{"compound": "NbNiSi", "space_group": "F-43m", "system": "(110) surface plane, 6.0 Å film", "method": "WC", "work function [eV]": 4.37}
{"compound": "ordered W0.5Mo0.5Si2", "space_group": "Imma", "system": "(110) surface plane, 3.9 Å film", "method": "r²SCAN+SOC", "work function [eV]": 4.97}
{"compound": "NiRu", "space_group": "P4/mmm", "system": "(110) surface plane, 10.9 Å film", "method": "DFT-PBEsol", "work function [eV]": 5.02}
{"compound": "Fe", "space_group": "Fm-3m", "system": "(001) surface plane, 3.4 Å film", "experiment": "Fe (Im-3m): work function 4.67 eV ((001) face)", "method": "DFT (LDA)", "remark": "doubtful", "work function [eV]": 4.67}
{"compound": "MoS6TaW", "system": "neutral S monovacancy (next to 1 Mo and 2 Ta) in a sheet, 27-atom cell", "method": "DFT-PBEsol", "remark": "doubtful", "work function [eV]": 5.81}
{"compound": "CIY", "space_group": "C2/m", "system": "freestanding sheet, 2 layers", "method": "rev-vdW-DF2", "work function [eV]": 4.56}
{"compound": "rock-salt CdO", "system": "(110) surface plane, 9.9 Å film", "method": "DFT-r2SCAN", "remark": "doubtful", "work function [eV]": 5.00}
{"compound": "BiSb2ScSe3Te3", "system": "Sn substituting for Sb (next to 2 Se and 4 Te) in a sheet, 1 in 4", "method": "vdW-DF-cx", "remark": "doubtful", "work function [eV]": 5.53}
{"compound": "BiPPd2Sr", "space_group": "I4mm", "system": "(110) surface plane, 8.9 Å film", "method": "r²SCAN+rVV10", "remark": "doubtful: the cells may differ in a second way, such as a distortion that only some of them made, so their differences needn't come from the stated change", "work function [eV]": 3.70}
{"compound": "AgCuIn4", "space_group": "I422", "system": "(100) surface, 6.9 Å film", "method": "vdW-DF2", "work function [eV]": 4.02}
{"compound": "ordered PbSe0.5Te0.5", "space_group": "Pmc21", "system": "(010) surface plane, 22.6 Å film", "method": "DFT-PBEsol", "work function [eV]": 3.62}
{"compound": "L12 Au3Ni", "system": "(111) surface plane, 6.9 Å film", "method": "DFT-PBEsol", "work function [eV]": 5.33}
{"compound": "AgCo", "space_group": "P-6m2", "system": "(11-20) surface plane, 6.7 Å film", "method": "WC", "work function [eV]": 4.18}
{"compound": "CN2Ti2V", "space_group": "Immm", "system": "(010) surface plane, 8.3 Å film", "method": "DFT (LDA)", "work function [eV]": 3.73}
{"compound": "TiZr", "space_group": "Pmmn", "system": "(100) surface, 6.1 Å film", "method": "DFT-PBEsol", "work function [eV]": 3.25}
{"compound": "C", "space_group": "R-3m", "system": "freestanding sheet, 3 layers", "experiment": "C (graphene): work function 4.5 eV (monolayer, neutral graphene)", "method": "LAK", "work function [eV]": 4.27}
{"compound": "CdPbSc4", "space_group": "P-6m2", "system": "(11-20) surface plane, 5.0 Å film", "method": "DFT-PBE", "work function [eV]": 2.83}
{"compound": "Mo3Sn", "space_group": "P63/mmc", "system": "(0001) surface plane, 4.7 Å film", "method": "DFT-PBEsol", "work function [eV]": 4.77}
{"compound": "NNbTa", "space_group": "P3m1", "system": "(11-20) surface plane, 6.2 Å film", "method": "DFT-PBEsol", "work function [eV]": 3.69}
{"compound": "CeOS", "space_group": "P3m1", "system": "freestanding sheet, 2 layers", "method": "PBE+D3(BJ)", "remark": "doubtful", "work function [eV]": 6.06}
{"compound": "NbAs", "space_group": "I41md", "system": "(100) surface, 5.2 Å film", "method": "DFT-PBE", "work function [eV]": 4.52}
{"compound": "NiPdSi2", "space_group": "Pmn21", "system": "(100) surface plane, 8.5 Å film", "method": "DFT-r2SCAN", "work function [eV]": 4.77}
{"compound": "Ge2Pt", "space_group": "Pnnm", "system": "(100) surface plane, 8.6 Å film", "method": "rSCAN", "work function [eV]": 4.97}
{"compound": "Pd7Se2", "space_group": "P21/c", "system": "(010) surface plane, 10.7 Å film", "method": "DFT-r2SCAN", "work function [eV]": 4.82}
{"compound": "bcc In", "system": "(111) surface plane, 15.1 Å film", "experiment": "In (I4/mmm): work function 4.12 eV", "method": "DFT-PBE", "work function [eV]": 3.83}
{"compound": "MoReS2Te2", "space_group": "Cm", "system": "freestanding sheet, 1 layer", "method": "DFT-PBE", "remark": "doubtful", "work function [eV]": 3.96}
{"compound": "AuHf2", "space_group": "I4/mmm", "system": "(110) surface plane, 11.3 Å film", "method": "DFT-PBEsol", "work function [eV]": 3.92}
{"compound": "PdRb2Te2", "space_group": "Immm", "system": "(100) surface plane, 8.0 Å film", "method": "DFT (LDA)", "work function [eV]": 3.12}
{"compound": "C2N2Nb3Zr", "space_group": "P3m1", "system": "(11-20) surface plane, 7.7 Å film", "method": "DFT-r2SCAN", "work function [eV]": 3.90}
{"compound": "Nb4FeSe8", "space_group": "C2/m", "system": "sheet, 2 layers", "method": "PBE+D3(BJ)", "remark": "doubtful", "work function [eV]": 5.41}
{"compound": "GeSiW", "space_group": "P4/mmm", "system": "(110) surface plane, 6.9 Å film", "method": "DFT-PBE", "work function [eV]": 4.35}
{"compound": "CoNiSi2", "space_group": "Pmc21", "system": "(010) surface plane, 11.5 Å film", "method": "DFT-PBE", "work function [eV]": 3.90}